Calculated properties

Compound  Space group  Theory  Result  experimental value
K₂ZnTe₂  Ibam  HSE  computed E_g^dir 3.09 eV  band gap 3.0 eV (powder, optical)
Li₂PdO₂  Immm  HSE06+D3  computed E_g^dir 3.84 eV; ρ 5.18 g/cm3; formation energy ΔE_cp relative to the most competing phases -68 meV atom⁻¹  density 4.85 g/cm³ (Li2CuO2 type, single crystal, X-ray density, single-crystal X-ray diffraction)
ordered AgAlTe₀.₅Se₁.₅  C2  HSE  computed E_g^dir 2.17 eV; ρ 5.02 g/cm3; formation energy ΔE_cp relative to the most competing phases 10 meV atom⁻¹  -
Na₂ZnSiTe₄  I4̄2m  HSE  computed E_g^dir 1.25 eV  -
Al₂SbSe₄  P4/nnc  HSE06+D3  computed E_g^dir 2.74 eV; ρ 4.74 g/cm3; formation energy ΔE_cp relative to the most competing phases 12 meV atom⁻¹  -
LiLa₄AlO₈  Cmmm  HSE  computed E_g^dir 3.94 eV; ρ 6.63 g/cm3; formation energy ΔE_cp relative to the most competing phases 32 meV atom⁻¹  -
CaZnTeS  R3m  HSE  computed E_g^dir 2.58 eV; computed SOC-corrected band gap 2.29 eV  -
ScRhTe  F-43m  r2SCANh  computed E_g^dir 1.28 eV; computed SOC-corrected band gap 1.15 eV; ρ 7.46 g/cm3; formation energy ΔE_cp relative to the most competing phases -111 meV atom⁻¹  -
Ag₂CdSiTe₄  I4̄2m  HSE06+D3  computed E_g^dir 1.24 eV; computed SOC-corrected band gap 1.01 eV; ρ 6.01 g/cm3; formation energy ΔE_cp relative to the most competing phases 18 meV atom⁻¹  -
Bi₄GeTe₇  P3̄m1  HSE06+D3  computed E_g^dir 0.73 eV; ρ 8.00 g/cm3; formation energy ΔE_cp relative to the most competing phases 4 meV atom⁻¹  band gap 0.17 eV (layered, alternating Bi2Te3 quintuple and GeBi2Te4 septuple layers, PbBi4Te7 type, single crystal, 23 K, ARPES), density 7.61 g/cm³ (hexagonal)
AgCd2GaS4  Pmn21  HSE  computed E_g^dir 2.23 eV  band gap 2.28 eV (single crystal, 297 K, optical absorption edge)
inverse spinel MgIn₂O₄  Imma  HSE  computed E_g^dir 2.97 eV  -
chalcopyrite AgInS₂  I4̄2d  HSEsol  computed E_g^dir 1.40 eV; computed SOC-corrected band gap 1.40 eV; ρ 4.99 g/cm3; formation energy ΔE_cp relative to the most competing phases -49 meV atom⁻¹  band gap 1.87 eV (chalcopyrite, 300 K), band gap 1.88 eV (chalcopyrite, 300 K, direct), density 5 g/cm³ (chalcopyrite, low-temperature form)
Ga₄GeAs₂Te  I4̄2m  HSE06+D3  computed E_g^dir 1.11 eV; computed SOC-corrected band gap 0.95 eV; ρ 5.50 g/cm3; formation energy ΔE_cp relative to the most competing phases 16 meV atom⁻¹  -
MgZrN₂  I4₁/amd  HSE  computed E_g^dir 1.61 eV; computed SOC-corrected band gap 1.58 eV; ρ 5.26 g/cm3; formation energy ΔE_cp relative to the most competing phases -105 meV atom⁻¹  -
Ga4SnSb2Se  I-4  r2SCAN+rVV10  computed E_g^dir 0.17 eV  -
alpha-Gd₂Mo₃O₁₂  -  HSE  computed E_g^dir 4.70 eV  -
Rb2Te3  Pnma  HSE  computed E_g^dir 1.63 eV  -
Pb₂EuI₆  P3̄1m  HSE  computed E_g^dir 2.77 eV  -
Mg₂HgTe₃  Imm2  HSE  computed E_g^dir 2.04 eV  -
Ag₂InBSe₄  I4̄  r2SCANh  computed E_g^dir 1.68 eV; computed SOC-corrected band gap 1.54 eV; ρ 5.83 g/cm3; formation energy ΔE_cp relative to the most competing phases 29 meV atom⁻¹  -
ZrS₃  P2₁/m  HSE  computed E_g^dir 2.07 eV  smallest direct gap 2.57 eV (ZrSe3 type, single crystal, E perpendicular to b, optical absorption)
InAsSe₃  Cmc2₁  r2SCAN+rVV10  computed E_g^dir 1.43 eV  -
MnAsO4  P21/c  r2SCAN+U  computed E_g^dir 1.46 eV; computed SOC-corrected band gap 1.38 eV  -
MgMnSe₂  P4̄m2  HSE  computed E_g^dir 3.46 eV  -
elpasolite Cs2NaScF6  Fm-3m  HSE  computed E_g^dir 9.46 eV  -
Mg₂CdSe₃  Cc  HSE  computed E_g^dir 2.89 eV  -
strontianite (SrCO₃)  -  HSE06+D3  computed E_g^dir 6.52 eV; ρ 3.88 g/cm3; formation energy ΔE_cp relative to the most competing phases -452 meV atom⁻¹  density 3.72 g/cm³ (strontianite, 298 K)
Ag2ZnSnTe4  I-4  HSE  computed E_g^dir 0.85 eV  -
ScInTe₃  R3m  HSE  computed E_g^dir 1.76 eV  -
V2F7  C2/c  r2SCAN+U  computed E_g^dir 1.43 eV  -
Cu₂CdGeTe₂S₂  C2  HSE  computed E_g^dir 1.04 eV  -